Simulation summary

LuScN2 [P4/mmm]
functional: r²SCAN+rVV10
atomic volume: 12.3 Å³/atom

Cs3SnF5 [Amm2, orthorhombic]
functional: r2SCAN
atomic volume: 25.9 Å³/atom

BaCl2F8 [I422, tetragonal]
functional: r2SCAN
atomic volume: 17.9 Å³/atom

PrCrGe3 [P63/mmc, hexagonal]
functional: PBE
atomic volume: 19.1 Å³/atom
observed: volume 18.63 Å³/atom (295 K, diffraction)

GdBeSi [P63/mmc]
functional: r2SCAN
atomic volume: 18.0 Å³/atom

Ba2ZnN2 [I4/mmm, tetragonal]
functional: r2SCAN
atomic volume: 22.5 Å³/atom
observed: volume 22.51 Å³/atom (diffraction)

C5H8O4Se3 [P1, triclinic]
functional: r²SCAN+D3
atomic volume: 12.7 Å³/atom

NaNi2P2 [P4/mmm, tetragonal]
functional: r²SCAN+rVV10
atomic volume: 13.5 Å³/atom

HfAuTl [F-43m, cubic]
functional: r2SCAN
atomic volume: 22.7 Å³/atom

SnGeF8 [Amm2]
functional: r²SCAN+rVV10
atomic volume: 12.7 Å³/atom

CaCu2Si2 [I4/mmm, tetragonal]
functional: PBE
atomic volume: 16.4 Å³/atom
observed: volume 16.32 Å³/atom (diffraction)

CuFe2S3 [Imm2, orthorhombic]
functional: r2SCAN
atomic volume: 18.3 Å³/atom
observed: CuFe2S3 (Pnma): volume 18.59 Å³/atom (diffraction)

Ba2HfZrO6 [Fm-3m, cubic]
functional: r²SCAN+U
atomic volume: 14.7 Å³/atom

TmAu4 [I4/m, tetragonal]
functional: PBE
atomic volume: 19.1 Å³/atom

Mg2SeS [R-3m, rhombohedral]
functional: r²SCAN+rVV10
atomic volume: 18.8 Å³/atom

FeCrBr4 [P21/c, monoclinic]
functional: r²SCAN+U+rVV10
atomic volume: 25.9 Å³/atom

Ca2Ir3Pt6B5 [P3m1]
functional: r2SCAN
atomic volume: 14.8 Å³/atom

LiCo2CrO4 [P2/c, monoclinic]
functional: r²SCAN+U
atomic volume: 9.2 Å³/atom

YPaO4 [I41/amd, tetragonal]
functional: r2SCAN
atomic volume: 12.9 Å³/atom

W3NiB3H [Cmcm, orthorhombic]
functional: r2SCAN
atomic volume: 9.3 Å³/atom

ThMnCuGe2 [I-4m2, tetragonal]
functional: r2SCAN
atomic volume: 18.3 Å³/atom

CuMgO2 [P4/mmm]
functional: r²SCAN+rVV10
atomic volume: 9.9 Å³/atom

Sb2O5 [Cc, monoclinic]
functional: PBEsol
atomic volume: 16.7 Å³/atom
observed: Sb2O5 (C2/c): volume 11.37 Å³/atom (diffraction)

LaNd3Ge2S2 [I4/mmm, tetragonal]
functional: r²SCAN+rVV10
atomic volume: 26.3 Å³/atom

γ-Si3N4
functional: r2SCAN
atomic volume: 8.2 Å³/atom
observed: Si3N4 (P63/m): volume 10.42 Å³/atom (diffraction)

Na2LiBe3As3 [C2, monoclinic]
functional: r²SCAN+rVV10
atomic volume: 17.8 Å³/atom

CsPt3Bi [Cmcm, orthorhombic]
functional: r2SCAN
atomic volume: 28.6 Å³/atom

Cr3Rh3SiP2 [P-62m]
functional: PBE
atomic volume: 13.5 Å³/atom

A-site-ordered perovskite CaCu3Fe4O12 [Im-3, cubic]
functional: r²SCANh
atomic volume: 9.5 Å³/atom

CsMnVO4 [R-3m, rhombohedral]
functional: PBE+U
atomic volume: 20.8 Å³/atom

Na2Fe2Se3S [C2, monoclinic]
functional: r²SCAN+rVV10
atomic volume: 24.9 Å³/atom

Na2BaSnS4 [I-42m, tetragonal]
functional: r²SCAN+rVV10
atomic volume: 26.1 Å³/atom